We ran DFT-LDA on HfVSe4 (P4/mmm, tetragonal) and found that its calculated energy band gap is 0.00 eV. We ran DFT (r2SCAN) on HgPb2Sn (Cm) (at 3 GPa) and found that its calculated energy band gap is 0.00 eV. When PbSnO3 (Cmcm, orthorhombic) (keeping the PbGeO3 lattice) is calculated with PBE+D3, the calculated energy band gap is 2.14 eV. As measured, unstrained PbSnO3 (Fd-3m) has a band gap of 2.8 eV (powder, UV-vis diffuse reflectance). When shandite (Ni3Pb2S2) ((0001) in-plane biaxial strain of -1%) is calculated with B3LYP, the calculated energy band gap is 0.00 eV.